{"formula": "VTeCl3OF4", "sg": "Cm", "xc": "r²SCAN+rVV10", "compression modulus [GPa]": 21}
{"formula": "Ta2Mo2C3", "sg": "C2/m", "xc": "r2SCAN meta-GGA", "compression modulus [GPa]": 247}
{"formula": "MgAlSiBAs4", "sg": "I-4", "xc": "r2SCAN meta-GGA", "compression modulus [GPa]": 82}
{"formula": "Nb3VO5", "sg": "P-1", "xc": "r²SCAN+U", "compression modulus [GPa]": 152}
{"formula": "Rb3Ca2W2O8(AsO4)", "sg": "C2/c", "xc": "r2SCAN meta-GGA", "compression modulus [GPa]": 45}
{"formula": "Ca2Mg6SnP6", "sg": "R-3", "xc": "r2SCAN meta-GGA", "compression modulus [GPa]": 61}
{"formula": "Ag4ZnP12", "sg": "P21", "xc": "r2SCAN meta-GGA", "compression modulus [GPa]": 63}
{"formula": "TiNbMn2Co4", "sg": "P4/mmm", "xc": "r2SCAN meta-GGA", "compression modulus [GPa]": 176}
{"formula": "Hf2Ta2C2AsP", "sg": "P-6m2", "xc": "r2SCAN meta-GGA", "compression modulus [GPa]": 218}
{"formula": "Na6BaSn2O6", "sg": "R-3", "xc": "r2SCAN meta-GGA", "compression modulus [GPa]": 45}
{"formula": "VSi2", "sg": "Fddd", "expt.": "VSi2 (P6222): bulk modulus 167.2 GPa (single crystal, Hill average of measured single-crystal elastic constants)", "xc": "r2SCAN meta-GGA", "compression modulus [GPa]": 185}
{"formula": "Rb2CdZn2GeTe6", "sg": "C2/c", "xc": "r2SCAN meta-GGA", "compression modulus [GPa]": 22}
{"formula": "PdAlSi", "sg": "F-43m", "xc": "r2SCAN meta-GGA", "compression modulus [GPa]": 141}
{"formula": "Tl2Ni2O7", "sg": "Fd-3m", "xc": "r²SCAN+U", "compression modulus [GPa]": 206}
{"formula": "fluorite-type CuAl2", "sg": "Fm-3m", "expt.": "CuAl2 (I4/mcm): bulk modulus 113.4 GPa (4.2 K, ultrasonic pulse-echo)", "xc": "DFT (PBEsol)", "compression modulus [GPa]": 106}
{"formula": "Na3NbO4", "sg": "I-43m", "xc": "r²SCAN+rVV10", "compression modulus [GPa]": 77}
{"formula": "La3CuO", "sg": "Pnma", "xc": "r2SCAN meta-GGA", "compression modulus [GPa]": 64}
{"formula": "KSrNi2H6", "sg": "Fm-3m", "xc": "r2SCAN meta-GGA", "compression modulus [GPa]": 74}
{"formula": "VMn3", "sg": "Immm", "xc": "r2SCAN meta-GGA", "compression modulus [GPa]": 89}
{"formula": "Ba2Nb3O9", "sg": "P-3m1", "xc": "r2SCAN meta-GGA", "compression modulus [GPa]": 196}
{"formula": "Li2PdH3", "sg": "Cmcm", "xc": "r2SCAN meta-GGA", "compression modulus [GPa]": 63}
{"formula": "V2SiS4", "sg": "Fd-3m", "xc": "r²SCAN+rVV10", "compression modulus [GPa]": 101}
{"formula": "ReOs6Ir", "sg": "Pmm2", "xc": "r2SCAN meta-GGA", "compression modulus [GPa]": 422}
{"formula": "PbSnS2", "sg": "P21/c", "xc": "r²SCAN+rVV10", "compression modulus [GPa]": 37}